Calculations on Ba2CdB2O6 (C2/m, #12) (+2% uniaxial strain along [010]) with DFT (r2SCAN) yield a unit cell dimension a of 9.631 angstrom, a cell length b of 5.482 angstrom, a lattice parameter c of 6.508 angstrom, a density of 5.555 g cm⁻³, a nearest-neighbor distance averaged over all atoms of 1.714 angstrom and a minimum first-shell distance around Ba of 2.745 angstrom. As measured, Ba2CdB2O6 (C2/m) has a = 9.63 Å (on the paper's own axes).

Calculations on TaV2Ga (P4/mmm) with WC yield a mean density of states in a window of roughly ±0.2 eV centred on EF of 0.767 states/eV per atom and an average vF of 2.574 10⁵ m/s.

With PET-OMat-S (machine-learned potential), we obtain for MgCu2SnSe4 (P-42m) a lowest q = 0 optical phonon frequency ν_opt (minus sign if imaginary) of 44.30 cm⁻¹, a direction-averaged lattice contribution to the thermal conductivity at 300 K of 4.219 W m⁻¹ K⁻¹, a κph(300 K) perpendicular to the c axis of 4.399 W m⁻¹ K⁻¹, a c-axis κ_lat at 300 K of 3.860 W m⁻¹ K⁻¹ and a directionally averaged lattice thermal conductivity at 300 K without isotope scattering of 4.273 W m⁻¹ K⁻¹.

With DFT (PBEsol), we obtain for BaCa4Cd (P4/mmm, #123) (+3% biaxial strain in the (001) plane) a lowest q = 0 optical phonon frequency ν_opt (minus sign if imaginary) of 40.29 cm⁻¹.

With HSE06+D3, we obtain for 2H-gallium(II) sulfide (+3% uniaxial strain along [11-20]) a lowest q = 0 optical phonon frequency ν_opt (minus sign if imaginary) of 17.63 cm⁻¹.

With PET-OMAD-S (machine-learned potential), we obtain for MgCu2In (Fm-3m) a mean atomic volume of 15.4 Å^3/atom.

With DFT (r2SCAN), we obtain for NaSrCO3F (P-6m2) an E_form of -2.51 eV atom⁻¹.

With DFT (PBEsol), we obtain for MnCuAl (P4/nmm, #129) a bulk elastic modulus of 178 GPa.

With r²SCAN+D3(BJ), we obtain for Sr4TeSe3 (P4/mmm) a static relative permittivity of 10.8.

With hybrid DFT (HSE06), we obtain for Sr2Cu2CdO2Se2 (I4/mmm, #139) a conduction-band effective mass of 0.18 m0.

With hybrid DFT (HSE06), we obtain for MgHgS2 (R-3m) (at 2 GPa) a unit cell dimension a of 3.885 angstrom, a lattice parameter c of 21.39 angstrom, a density of 5.151 g cm⁻³, a nearest-neighbor distance averaged over all atoms of 2.372 angstrom, a minimum first-shell distance around S of 2.305 angstrom and a distance from sulfur to the furthest atom in its first coordination sphere of 2.572 angstrom.

With DFT (PBEsol), we obtain for ordered HgS0.25Te0.75 (R3m, #160) (on the lattice of Cd4STe3) a calculated band-gap energy of 0.00 eV.